First-principles data

Compound, Space group, Case, Functional, Remark, Result, measured
Ga₂OTeI₂, No. 25, -, hybrid DFT (HSE06), -, computed band gap Eg 0.0 eV, -
MnFe₂Co₂Ni₇, No. 47, (001) plane strained biaxially by -2%, DFT-PBE, -, lattice parameter a 3.460 angstrom; lattice parameter b 3.519 angstrom; unit-cell parameter c 10.84 angstrom; crystallographic density Dx 8.750 g/cm^3; mean nearest-neighbour distance 2.463 angstrom; minimum first-shell distance around Fe 2.453 angstrom, -
PtNiAl₂, No. 31, [010] axis strained uniaxially by -4.5%, DFT (LDA), -, average DOS within approximately ±0.2 eV of the Fermi level 0.344 states/eV per atom, -
CoMnFeS₄, No. 74, -, MACE-MPA-0 (machine-learned potential), not the ground state, Hill shear modulus 49.28 GPa; Young's modulus E in the Hill approximation 124.2 GPa, -
NbHf₇Si₈, No. 47, -, DFT-PBE, doubtful: it includes the strain energy of another functional's geometry, formation enthalpy -0.4 eV atom⁻¹, -
TiTaWCo₉, No. 156, [0001] axis strained uniaxially by +1.2%, EAM (force field), -, atomic volume 12 Å3/atom, -
CuAu-I Ga₀.₅Al₀.₅As, -, -, DFT (r2SCAN), -, computed band gap Eg 1.3 eV, -
NbCu, P-6m2, -, DFT (LDA), -, average DOS within approximately ±0.2 eV of the Fermi level 0.777 states/eV per atom; mean carrier speed at the Fermi energy 5.114 10⁵ m/s, -
CdZrO₃, No. 161, (101̄0) plane strained biaxially by +1%, AM05, -, atomic volume 13 Å3/atom, -
HfNb5N6, P-6m2, -, vdW-DF2, -, formation enthalpy -1.3 eV atom⁻¹, -
ellisite (Tl3AsS3), R3m, at 6 GPa, GW (G0W0@PBEsol), -, computed lowest direct band-gap energy E_dir 0.736 eV, -
Sn3GeSi2N8, Pm, +1.5% uniaxial strain along [010], GLLB-SC, -, computed band gap Eg 2.4 eV, -
PbFCl, No. 194, "ε = +1% along [0001], all other strain components zero", PET-MAD-S 1.6 (machine-learned potential), -, E_strain 0.314 meV atom⁻¹; uniaxial stress σ (positive in tension) 0.467 GPa, -
KNaMnF4, P4/mmm, -, DFT (r2SCAN), -, "computed lowest unoccupied minus highest occupied band energy on the Brillouin-zone sampling grid (can exceed the band gap, 0 if smaller than 0.1 eV) 2.18 eV", -
BiSbTe₃, -, "sheet, biaxially strained in plane by +3%", PBE+D3, doubtful, conduction band minimum below the vacuum level 4.1 eV, -
MnSn₂O₅, No. 63, -, PBE+U, -, largest on-site spin moment 4.610 Bohr magnetons, -
Ni₃N₄, No. 227, fixed Ni₃O₄ cell, DFT (r2SCAN), -, computed band gap Eg 0.0 eV, -
Nb2Se3Te, -, "sheet, +2% biaxial strain in its plane", DFT (LDA), doubtful, E_vac − EF 5.7 eV, -
KBiZr2O6, P4/mmm, -, DFT-PBE, -, conduction-band effective mass 0.45 m₀, -
ordered Hg₀.₃₇₅Zn₀.₆₂₅S, No. 156, (0001) plane strained biaxially by +2%, DFT-PBE, -, εzz (z normal to the (0001) plane) -1.317 %, -
ordered W₀.₅Mo₀.₅, No. 65, "+4.5% biaxial strain in (010), no Poisson relaxation", DFT (LDA), without LO-TO splitting, highest phonon wavenumber at q = 0 (without LO–TO splitting) 204 cm-1, -
La-123 (Ba₂LaCu₃O₇), -, (001) plane strained biaxially by -3%, DFT (r2SCAN), -, average DOS within approximately ±0.4 eV of the Fermi level 0.242 states/eV per atom; mean biaxial stress (tension positive) -9.581 GPa, -
TlGaSe2, I222, -, DFT-PBE, -, atomic volume 28 Å3/atom, TlGaSe2 (I4/mcm): volume = 26.01 Å³/atom (diffraction)
MgCdZnO3, Cm, -, DFT-PBEsol, without LO-TO splitting, highest phonon wavenumber at q = 0 (without LO–TO splitting) 532 cm-1, -
Ta2AsP, Imm2, -, DFT-PBEsol, -, lattice parameter a 3.351 angstrom; lattice parameter b 3.390 angstrom; unit-cell parameter c 11.45 angstrom; crystallographic density Dx 11.94 g/cm^3; mean nearest-neighbour distance 2.537 angstrom; minimum first-shell distance around Ta 2.508 angstrom, -
ordered Sn₀.₂₅Si₀.₇₅C, No. 215, -, DFT-PBE, -, C44 185.4 GPa; ν (Hill average) 0.190; estimated Vickers hardness (empirical correlation) 22.03 GPa; aggregate compressional wave velocity VP 9.299 km/s; shear sound speed (polycrystalline) 5.753 km/s; elastic Debye temperature θD 829.2 K, -
ordered W₀.₅Mo₀.₅Co₃, No. 187, -, DFT (r2SCAN), -, total magnetic moment per atom 0.5 μB/atom, -
Zr₄C₃N, No. 166, -, DFT-PBEsol, -, lattice parameter a 3.286 angstrom; unit-cell parameter c 32.12 angstrom; crystallographic density Dx 6.883 g/cm^3; mean nearest-neighbour distance 2.300 angstrom, -
HfWO2, P-6, on the lattice of TiWO2, DFT-PBE, -, average DOS within approximately ±0.4 eV of the Fermi level 0.493 states/eV per atom, -
ordered AlP₀.₂₅As₀.₇₅, No. 8, "ordered, space group Cm, 46% unlike pairs", GFN1-xTB (tight binding), -, atomic volume 22 Å3/atom, -
beta-InSe, -, under 1 GPa, PBE+D4, -, atomic volume 29 Å3/atom, -
Mg2CdZn3O6, P3m1, -1% biaxial strain in the (11-20) plane, MACE-MPA-0 (machine-learned potential), -, atomic volume 10 Å3/atom, -